Computed values

At the rVV10 level, orthorhombic FePt2Mn (Pmmm, #47) (remark: not the ground state) shows a net spin moment of 1.86 μB per atom.

At the HSE level, Ba2NiOsO6 (Fm-3m) shows a net spin moment of 0.40 μB per atom. In experiments on Ba2NiOsO6 (P-3m1), the saturation moment per atom is 0.071 μB (powder, 5 K, SQUID isothermal magnetization).

At the r²SCAN level, tetragonal Fe3B (I-42m, #121) ((100)-plane biaxial strain: -1.2%) shows a net spin moment of 1.66 μB per atom.

According to GGA-PBEsol, monoclinic MnFeCo2Pt6 (P2_1/m, #11) (remark: not the ground state) has a net spin moment of 1.23 μB per atom.

At the GGA-PBEsol level, trigonal Zr3IrCo2 (P-3m1, #164) (keeping the Ti3IrCo2 lattice) (remark: doubtful) shows a net spin moment of 0.04 μB per atom.

According to GGA-PBEsol, monoclinic Pd3CoPtNi5 (Pm, #6) ((001)-plane biaxial strain: -1.5%) has a net spin moment of 0.62 μB per atom.

At the HISS level, orthorhombic YCrFeCoC (Pmmm, #47) shows a net spin moment of 1.23 μB per atom.

At the optB86b-vdW level, tetragonal O (P4_12_12, #92) shows a net spin moment of 1.00 μB per atom.

At the optB86b-vdW level, trigonal Ba2MnO3 (P-3m1, #164) shows a net spin moment of 0.83 μB per atom.

According to r²SCAN, tetragonal ZrMn2Zn3 (P4/mmm, #123) ((001)-plane biaxial strain: -1%) has a net spin moment of 0.00 μB per atom.

At the GGA-PBEsol level, triclinic V3Se4 (P-1, #2) (+1.5% [100] uniaxial strain) shows a net spin moment of 0.00 μB per atom.

According to HSE, orthorhombic Gd3NbO7 (C222_1, #20) has a net spin moment of 1.91 μB per atom.

At the rev-vdW-DF2 level, VPtSe2Te2 (P-6m2) shows a net spin moment of 0.09 μB per atom.

At the GGA-PBEsol level, orthorhombic TiTaCo4Ni2 (Pmm2, #25) shows a net spin moment of 0.28 μB per atom.

According to GGA-PBEsol, orthorhombic Fe3PtPdNi7 (Pmmm, #47) (applied [010]–[001] shear of +1.8%) has a net spin moment of 1.13 μB per atom.

At the GGA-PBEsol level, Cu3TeF8 (C222) shows a net spin moment of 0.08 μB per atom.